DFT results

* Ca4P2O (I4/mmm): DFT (PBEsol) lattice constant a 4.458 Å, lattice constant c 14.92 Å, density 2.669 g/cm³, mean distance to the nearest neighbour 2.507 Å, shortest distance from Ca to its first shell of neighbours 2.229 Å, longest distance from Ca to its first shell of neighbours 2.845 Å; vs expt.: a = 4.497 Å
* SnSi2 (Cm): DFT (PBE) lattice constant a 13.77 Å, lattice constant b 4.105 Å, lattice constant c 11.75 Å, density 3.877 g/cm³, mean distance to the nearest neighbour 2.449 Å, β of the conventional cell 115.6 °
* MoReS3Se (P3m1), +1% isotropic strain within the (0001) plane: PBE+D3(BJ) lattice constant a 3.167 Å, lattice constant c 12.25 Å, density 7.141 g/cm³, mean distance to the nearest neighbour 2.420 Å, shortest distance from Mo to its first shell of neighbours 2.404 Å, longest distance from Mo to its first shell of neighbours 2.407 Å
* ordered Ga0.5Al0.5P0.5Sb0.5 (P3m1): DFT (PBEsol) lattice constant a 4.082 Å, lattice constant c 6.766 Å, density 4.242 g/cm³, mean distance to the nearest neighbour 2.447 Å
* trisilver arsenide (Pmm2), -2% isotropic strain within the (001) plane: r2SCAN meta-GGA lattice constant a 2.928 Å, lattice constant b 4.599 Å, lattice constant c 5.259 Å, density 9.345 g/cm³, mean distance to the nearest neighbour 2.841 Å, shortest distance from As to its first shell of neighbours 2.830 Å
* lanthanum gadolinium oxide (P3m1): DFT (PBE) lattice constant a 3.846 Å, lattice constant c 6.071 Å, density 7.349 g/cm³, mean distance to the nearest neighbour 2.363 Å, shortest distance from La to its first shell of neighbours 2.357 Å, longest distance from La to its first shell of neighbours 2.633 Å
* Mg3SSeTe (P3m1), uniaxial strain ε = -1% along [11-20]: DFT (PBE) lattice constant a 4.280 Å, lattice constant c 10.57 Å, density 3.107 g/cm³, mean distance to the nearest neighbour 2.565 Å, shortest distance from Te to its first shell of neighbours 2.728 Å, longest distance from Te to its first shell of neighbours 2.804 Å
* zinc germanium dinitride (R3m), P = 10 GPa: DFT (PBEsol) lattice constant a 3.126 Å, lattice constant c 15.48 Å, density 6.313 g/cm³, mean distance to the nearest neighbour 1.846 Å, longest distance from N to its first shell of neighbours 2.023 Å, change in volume -5.244 %
* orthorhombic TiNiSi: DFT (PBE) lattice constant a 6.159 Å, lattice constant b 3.663 Å, lattice constant c 7.030 Å, density 5.638 g/cm³, mean distance to the nearest neighbour 2.401 Å, shortest distance from Si to its first shell of neighbours 2.308 Å; vs expt.: a = 6.139 Å (powder, Guinier X-ray diffraction, on the paper's own axes)
* ordered Mg0.375Cd0.25Zn0.375O (P3m1), uniaxial strain ε = +1.5% along [1-100]: DFT (PBE) lattice constant a 3.389 Å, lattice constant c 21.77 Å, density 4.821 g/cm³, mean distance to the nearest neighbour 2.014 Å, shortest distance from O to its first shell of neighbours 1.982 Å, longest distance from O to its first shell of neighbours 2.239 Å
* Ti3VC2N2 (R3m), -3% isotropic strain within the (0001) plane: DFT (PBEsol) lattice constant a 2.892 Å, lattice constant c 29.71 Å, density 5.709 g/cm³, mean distance to the nearest neighbour 2.067 Å, shortest distance from Ti to its first shell of neighbours 2.064 Å, longest distance from Ti to its first shell of neighbours 2.108 Å
* ZnTlGaO4 (R3m), uniaxial strain ε = +1% along [11-20]: DFT (PBE) lattice constant a 3.427 Å, lattice constant c 26.21 Å, density 7.487 g/cm³, mean distance to the nearest neighbour 2.021 Å, shortest distance from Zn to its first shell of neighbours 2.003 Å, longest distance from Zn to its first shell of neighbours 2.045 Å
* IrCo (R-3m), -1.6% biaxial strain in the (0001) plane: DFT (PBEsol) lattice constant a 2.593 Å, lattice constant c 12.52 Å, density 17.17 g/cm³, mean distance to the nearest neighbour 2.567 Å, shortest distance from Ir to its first shell of neighbours 2.567 Å, longest distance from Ir to its first shell of neighbours 2.593 Å
* SrMgSe2 (R-3m): DFT (PBEsol) lattice constant a 4.125 Å, lattice constant c 20.17 Å, density 4.524 g/cm³, mean distance to the nearest neighbour 2.857 Å, shortest distance from Mg to its first shell of neighbours 2.793 Å, longest distance from Mg to its first shell of neighbours 2.793 Å
* low quartz (silicon(IV) oxide): DFT (PBEsol) lattice constant a 4.958 Å, lattice constant c 5.452 Å, density 2.579 g/cm³, mean distance to the nearest neighbour 1.621 Å, shortest distance from Si to another atom 1.621 Å; vs expt.: a = 4.914, c = 5.405 Å (α-quartz), density 2.65 g/cm³ (β-quartz (low-temperature form, trigonal), 293 K)
* PtCo7Ge7Si (Cm), -3% isotropic strain within the (010) plane: DFT (PBEsol) lattice constant a 11.70 Å, lattice constant b 6.797 Å, lattice constant c 5.177 Å, density 9.228 g/cm³, mean distance to the nearest neighbour 2.314 Å, shortest distance from Co to its first shell of neighbours 2.279 Å
* SrCo4InO7 (Cmc21): PBE+U lattice constant a 6.311 Å, lattice constant b 10.71 Å, lattice constant c 10.21 Å
* Cs2CuAsBr6 (P4/mmm): DFT (PBEsol) lattice constant a 5.251 Å, lattice constant c 10.76 Å, density 4.946 g/cm³, mean distance to the nearest neighbour 2.832 Å, shortest distance from As to its first shell of neighbours 2.625 Å, longest distance from As to its first shell of neighbours 2.652 Å
* TiPtS4 (P2/m): rev-vdW-DF2 lattice constant a 5.598 Å, lattice constant b 3.493 Å, lattice constant c 5.807 Å, density 5.431 g/cm³, mean distance to the nearest neighbour 2.417 Å, β of the conventional cell 91.64 °
* Tl2Ni2O3F2 (C2/m): PBE+U lattice constant a 11.10 Å, lattice constant b 8.151 Å, lattice constant c 5.868 Å, β of the conventional cell 96.10 °
* ordered Cd0.5Zn0.5O (P3m1), +2.25% isotropic strain within the (0001) plane: DFT (PBE) lattice constant a 3.507 Å, lattice constant c 5.555 Å, density 5.887 g/cm³, mean distance to the nearest neighbour 2.056 Å, shortest distance from Zn to its first shell of neighbours 1.975 Å, longest distance from Zn to its first shell of neighbours 2.092 Å
* Fe5NiO8 (R-3m), +0.5% isotropic strain within the (0001) plane: DFT (PBE) (remark: not the ground state) lattice constant a 5.990 Å, lattice constant c 14.64 Å, density 5.101 g/cm³, mean distance to the nearest neighbour 1.962 Å, shortest distance from Fe to its first shell of neighbours 1.915 Å, longest distance from Fe to its first shell of neighbours 2.075 Å
* Zr3Mn3Bi2 (R32), in the ferromagnetic phase: DFT (PBE) lattice constant a 7.864 Å, lattice constant c 8.908 Å, density 8.944 g/cm³, mean distance to the nearest neighbour 2.786 Å
* 2H-zinc(II) sulfide, uniaxial strain ε = -1% along [11-20]: DFT (PBEsol) lattice constant a 3.785 Å, lattice constant c 6.224 Å, density 4.220 g/cm³, mean distance to the nearest neighbour 2.316 Å, shortest distance from S to its first shell of neighbours 2.316 Å, longest distance from S to its first shell of neighbours 2.322 Å; vs expt.: unstrained ZnS (wurtzite 2H, P63mc): density 4.09 g/cm³ (X-ray density); unstrained ZnS (wurtzite, P63mc): a = 3.814, c = 6.258 Å (298 K)